ordered Cd0.25Mg0.75S0.75Se0.25 in #156 | DFT-PBE | theoretical Eg 2.2 eV
Zn3Bi2S2Cl8 in C2/m | HSE06@PBE | theoretical direct band gap 3.826 eV
body-centered cubic Al | PET-OMat-S (machine-learned potential) | cell volume per atom 17 A^3/atom; vs observed: Al (Fm-3m): volume = 16.60 Å³/atom (diffraction)
molybdenum nitride (MoN) in #186, at 10 GPa, started as wurtzite | PBEsol+SOC | theoretical Eg 0.0 eV; vs observed: MoN (B1, Fm-3m) at ambient pressure: band gap = 0 eV (a metal, no gap)
GaAl2BN4 in Pm, at 6 GPa | DFT-PBE | cell volume per atom 9 A^3/atom
intermetallic LuIn2Ga in #123, +1.6% uniaxial strain along [100] | WC | DOS near EF (about ±0.2 eV) 0.395 states/eV per atom | Fermi-surface average of vF 7.481 10⁵ m/s
ordered W0.5Mo0.5Se1.5Te0.5 in #156 | HSE06@PBE | theoretical direct band gap 1.900 eV
scandium yttrium aluminum oxide (Sc2YAlO6) in #146 | MACE-MPA-0 (machine-learned potential) | GH 77.30 GPa | aggregate Young's modulus Y (VRH) 201.2 GPa | elastic modulus C11 299.2 GPa | elastic modulus C12 140.1 GPa | elastic modulus C13 101.6 GPa | elastic modulus C33 247.8 GPa
NaLiTaNbO6 in R3, +3.6% uniaxial strain along [0001] | DFT-PBE | strain energy 0.746 meV per atom | uniaxial normal stress (compression negative) 0.805 GPa
Hf2TaGeO8 in Pmm2, at 6 GPa | WC | theoretical Eg 0.0 eV
CdLu2S4 thiospinel | PBEsol+D3(BJ) | theoretical direct band gap 0.802 eV; vs observed: band gap = 2.5 eV (powder, 300 K, optical)
ordered Cd0.8Hg0.2S in #156, P3m1 order with 10% unlike pairs | HSE06@PBE | theoretical direct band gap 1.338 eV
HfVN2 in P4/mmm | DFT-PBE (remark: doubtful: it includes the strain energy of another functional's geometry) | E_form -1.2 eV/atom
GeSe in #186 | DFT (LDA) | theoretical Eg 0.9 eV; vs observed: GeSe (Pnma): band gap = 1.0 eV (single crystal, optical absorption)
rutile-type O2Si | DFT-r2SCAN (remark: doubtful: it includes the strain energy of another functional's geometry) | E_form -2.8 eV/atom; vs observed: formation enthalpy = -874.4 kJ/mol (stishovite, 298 K)
GeO12Si2Sn3 in #1 | DFT-PBE | E_form -1.8 eV/atom
ordered AlSe0.5S0.5 in #187 | DFT (LDA) | me* 0.49 m_0
O6Si2Ti in #5 | SevenNet-0 (machine-learned potential) | cell volume per atom 16 A^3/atom
ordered Cs0.5Rb0.5 in #123, +2% biaxial strain in the (100) plane | DFT-r2SCAN | DOS near EF (about ±0.2 eV) 0.890 states/eV per atom | Fermi-surface average of vF 5.104 10⁵ m/s
CuVOTe in P4/nmm, -0.5% biaxial strain in the (001) plane | MACE-MPA-0 (machine-learned potential) | strain energy 0.320 meV per atom | mean in-plane normal stress in the tension-positive convention -0.613 GPa
intermetallic MnFeNi in #42 | DFT-PBE | cell volume per atom 11 A^3/atom
Au | rSCAN | bulk modulus B 156 GPa; vs observed: bulk modulus = 173.2 GPa (fcc, 293 K)
ordered Ge1.5Si1.5N4 in #166, +3.6% uniaxial strain along [1-100] | DFT-PBEsol | theoretical direct band gap 1.402 eV
intermetallic Co6Pd in #164, -1.5% biaxial strain in the (0001) plane | DFT-PBEsol | cell volume per atom 11 A^3/atom
copper yttrium chloride (CuYCl4) in #10 | PBE+D3(BJ) | volumetric mass density 3.390 g/cm^3 | average nearest-neighbour interatomic distance 2.576 Å | lattice parameter a 5.974 Å | b-axis lattice constant 3.825 Å | c 6.339 Å | conventional unit-cell parameter β 95.69 degrees
Ga in #64, +1% uniaxial strain along [010] | DFT (LDA) (remark: without LO-TO splitting) | highest optical phonon frequency at Γ 243 cm⁻¹; vs observed: unstrained Ga (Cmce): highest zone-centre phonon = 246 cm⁻¹ (Raman scattering)
Be2GeLiSi in #129, -0.5% biaxial strain in the (001) plane | DFT-r2SCAN (remark: doubtful) | DOS near EF (about ±0.2 eV) 0.202 states/eV per atom
ordered W0.5Mo0.5Se2 in #11, +2.4% uniaxial strain along [100], other dimensions held | SevenNet-l3i5+D3(BJ) (machine-learned potential) | strain energy 4.517 meV per atom | uniaxial normal stress (compression negative) 2.875 GPa
ordered Ge0.75Si0.25 in #12, +2% uniaxial strain along [001] | DFT-r2SCAN | strain energy 3.979 meV per atom | uniaxial normal stress (compression negative) 2.872 GPa
CdInAlO4 in R3m | DFT-PBE | theoretical direct band gap 1.066 eV
OPZr2 in #166, at 7.5 GPa | SevenNet-l3i5 (machine-learned potential) | cell volume per atom 15 A^3/atom
scandium nitride (ScN) in #216, on the lattice of InN | DFT-HSE06 | theoretical direct band gap 3.556 eV; vs observed: unstrained ScN (rock-salt, Fm-3m): smallest direct gap = 2.1 eV